Simulation summary

Calculations on NbSiC₂ (P6₃mc) with MACE-MPA-0 (machine-learned potential) yield a shear modulus (Hill average) of 58.61 GPa, a Young's modulus (Hill average) of 156.9 GPa, an elastic constant C11 of 270.2 GPa, an elastic constant C12 of 119.0 GPa, an elastic constant C13 of 128.2 GPa and an elastic constant C33 of 188.9 GPa.
Calculations on TaCd₃ (Pm3̄m) with PET-OMat-S (machine-learned potential) yield a shear modulus (Hill average) of 46.44 GPa, a Young's modulus (Hill average) of 120.6 GPa, an elastic constant C11 of 137.9 GPa, an elastic constant C12 of 80.27 GPa, an elastic constant C44 of 63.94 GPa and a Poisson's ratio (Hill average) of 0.298.
Calculations on ordered InP₀.₂₅As₀.₇₅ (I4̄2m) with MACE-MPA-0 (machine-learned potential) yield a shear modulus (Hill average) of 22.97 GPa, a Young's modulus (Hill average) of 60.80 GPa, an elastic constant C11 of 75.27 GPa, an elastic constant C12 of 48.72 GPa, an elastic constant C13 of 48.66 GPa and an elastic constant C33 of 74.75 GPa.
Calculations on MoCuAl10 (R-3) with EAM (force field) yield a shear modulus (Hill average) of 26.25 GPa, a Young's modulus (Hill average) of 70.77 GPa, an elastic constant C11 of 125.9 GPa, an elastic constant C12 of 65.71 GPa, an elastic constant C13 of 51.73 GPa and an elastic constant C33 of 111.2 GPa.
With PET-OMat-S (machine-learned potential), we obtain for EuAg₃ (Fm3̄m) a shear modulus (Hill average) of 1.03 GPa, a Young's modulus (Hill average) of 3.06 GPa, an elastic constant C11 of 54.24 GPa, an elastic constant C12 of 48.63 GPa, an elastic constant C44 of 0.44 GPa and a Poisson's ratio (Hill average) of 0.490.
Calculations on ordered MgSn₀.₅Si₀.₅N₂ (I4̄) with PET-OMat-S+D3(BJ) (machine-learned potential) yield a shear modulus (Hill average) of 77.00 GPa, a Young's modulus (Hill average) of 197.1 GPa, an elastic constant C11 of 226.8 GPa, an elastic constant C12 of 101.0 GPa, an elastic constant C13 of 126.4 GPa and an elastic constant C33 of 182.3 GPa.
With PET-OMAD-S (machine-learned potential), we obtain for W₄Mo₂Ir₃Ag₃ (Pm) a shear modulus (Hill average) of 107.6 GPa, a Young's modulus (Hill average) of 284.7 GPa, a Poisson's ratio (Hill average) of 0.323, a longitudinal speed of sound in a polycrystal of 4.963 km/s, a transverse speed of sound in a polycrystal of 2.538 km/s and an elastic Debye temperature of 342.2 K.
With PET-OMat-S (machine-learned potential), we obtain for Ti₃IrSi₄ (Pm) a shear modulus (Hill average) of 68.80 GPa, a Young's modulus (Hill average) of 180.1 GPa, a Poisson's ratio (Hill average) of 0.309, a longitudinal speed of sound in a polycrystal of 6.232 km/s, a transverse speed of sound in a polycrystal of 3.278 km/s and an elastic Debye temperature of 447.3 K.
Calculations on Mg3Sb2 (P-3m1) with PBEsol+SOC yield a shear modulus (Hill average) of 18.12 GPa, a Young's modulus (Hill average) of 47.89 GPa, an elastic constant C11 of 73.19 GPa, an elastic constant C12 of 40.72 GPa, an elastic constant C13 of 24.45 GPa and an elastic constant C33 of 78.40 GPa. When it is measured, the shear modulus is 15.7 GPa (resonant ultrasound spectroscopy) and the Young's modulus is 41 GPa (approximate value).
Calculations on wurtzite CdSe with r2SCAN+D3(BJ) yield a shear modulus (Hill average) of 14.44 GPa, a Young's modulus (Hill average) of 39.76 GPa, an elastic constant C11 of 73.87 GPa, an elastic constant C12 of 46.91 GPa and an elastic constant C13 of 39.69 GPa. Experimentally, it has a shear modulus of 15.3 GPa, a Young's modulus of 50 GPa, a C11 of 74.9 GPa (single crystal, 300 K), a C12 of 46.09 GPa (single crystal, 298 K) and a C13 of 38.9 GPa (hexagonal, single crystal, 298 K).
With MACE-MPA-0 (machine-learned potential), we obtain for HfZr₂S₆ (P3̄m1) a shear modulus (Hill average) of 58.60 GPa, a Young's modulus (Hill average) of 142.9 GPa, an elastic constant C11 of 272.5 GPa, an elastic constant C12 of 50.16 GPa, an elastic constant C13 of 7.94 GPa and an elastic constant C33 of 140.6 GPa.
Calculations on ordered CsI₀.₅Br₀.₅ (P4/mmm) with SevenNet-0 (machine-learned potential) yield a shear modulus (Hill average) of 3.10 GPa, a Young's modulus (Hill average) of 7.92 GPa, an elastic constant C11 of 8.03 GPa, an elastic constant C12 of 3.53 GPa, an elastic constant C13 of 3.54 GPa and an elastic constant C33 of 19.34 GPa.